Simulation summary

crystal & symmetry & case & theory & remark & result & measured \\
\hline
monoclinic ZrO$_2$ & - & +1.6% biaxial strain in the (010) plane & rigid-ion Morse (force field) & - & volume per atom 12.0 Å³ per atom & unstrained ZrO2 (P21/c): volume 11.88 Å³/atom (diffraction) \\
NiCu2Zn & P4/mmm & - & r2SCAN & - & N(E) within ~0.2 eV of E$_F$ 0.263 states/eV per atom; ⟨v$_F$⟩ 6.988 10⁵ m/s & - \\
SnSiGe2 & P-4m2 & +2% biaxial strain in the (001) plane & GFN1-xTB (tight binding) & - & energy relative to the unstrained structure 5.088 meV per atom; mean in-plane stress (negative in compression) 1.628 GPa & - \\
CsCl-type ZrRu & - & - & PBE & without LO-TO splitting & highest phonon wavenumber at q = 0 (without LO–TO splitting) 187 cm^-1 & - \\